Computed values

When a sheet of Nb2PdS6 is calculated with DFT (PBEsol), the work function is 5.6 eV.

When a (110) slab of VMn in Pm3̄m, no. 221 (6.1 Å film) is calculated with DFT (PBEsol) (remark: doubtful), the work function is 4.9 eV.

When a freestanding sheet of V₂PAsS₆ in Cm, no. 8 (1 layer) is calculated with DFT-LDA (remark: doubtful), the work function is 4.9 eV.

When a (001) slab of AgCu₂Sn in Cmcm, no. 63 (4.4 Å film) is calculated with DFT (PBEsol), the work function is 4.5 eV.

We ran DFT (r2SCAN) on a (100) slab of TiCd in P4/nmm, no. 129 (5.7 Å film) and found that its work function is 3.7 eV.

We ran DFT (PBEsol) on a (010) slab of TiMoCo₂Si₂ in Pmc2₁, no. 26 (13.8 Å film) and found that its work function is 4.0 eV.

When a (112̄0) slab of CrMnTe₂ in P3̄m1, no. 164 (4.1 Å film) is calculated with DFT (PBEsol), the work function is 4.4 eV.

We ran DFT (PBE) on a (001) film of YAs (about 12 Å thick, with Lu for the outermost Y) and found that its work function is 4.1 eV.

We ran RPBE on the (111) surface of Pt3Al in Pm-3m (8.9 Å film) and found that its work function is 5.0 eV.

We ran DFT (r2SCAN) on a thin (0001)-oriented layer of Li (about 10 Å thick, with Sc for the outermost Li) and found that its work function is 3.9 eV.

When a thin (0001)-oriented layer of WSi₂ (about 9 Å thick) is calculated with DFT (PBE), the work function is 4.3 eV.

We ran DFT (r2SCAN) on a thin (110)-oriented layer of TiAl (about 8 Å thick ({100} on the underlying cubic axes), with Pt for the outermost Al) (remark: doubtful) and found that its work function is 3.9 eV.

We ran DFT (r2SCAN) on the (10-10) surface of hcp Ni in P63/mmc (12.9 Å film) and found that its work function is 4.7 eV. Experimentally, Ni (Fm-3m) has a work function of 4.9 eV (photoelectric).

We ran DFT (PBE) on a (101) slab of tetrataenite (NiFe) (12.4 Å film) and found that its work function is 4.9 eV.

When a sheet of 1T-TaS2 in P-3m1 (2 layers) is calculated with DFT (PBEsol), the work function is 5.2 eV. Experimentally, TaS2 (P-3m1) has a work function of 5.2 eV.

We ran DFT (r2SCAN) on a (110) slab of TaNb₃ in Fm3̄m, no. 225 (4.7 Å film) and found that its work function is 4.5 eV.

When the (010) surface of HfTiSi2 in Pmc21 (10.3 Å film) is calculated with optB88-vdW, the work function is 4.2 eV.

We ran DFT (PBEsol) on a (112̄0) slab of Cu₂CdSn in P6̄m2, no. 187 (8.4 Å film) and found that its work function is 4.4 eV.

We ran DFT-LDA on the (100) surface of TiSi in Cmmm (3.6 Å film) and found that its work function is 4.0 eV.

When a thin (110)-oriented layer of IrAl (about 11 Å thick, with Zr for the outermost Al) is calculated with DFT (r2SCAN), the work function is 3.9 eV.

When the (010) surface of NaHfGa8 in C2/m (6.7 Å film) is calculated with DFT (PBE), the work function is 3.9 eV.

We ran DFT (PBEsol) on a thin (112̄0)-oriented layer of ScBC (about 7 Å thick, with Li for the outermost Sc) and found that its work function is 3.7 eV.

When the (001) surface of FeSi-type RuSi in P213 (9.5 Å film) is calculated with DFT (r2SCAN), the work function is 4.6 eV.

We ran DFT (PBE) on a (111) film of Ta (about 10 Å thick, with W for the outermost Ta) and found that its work function is 4.2 eV.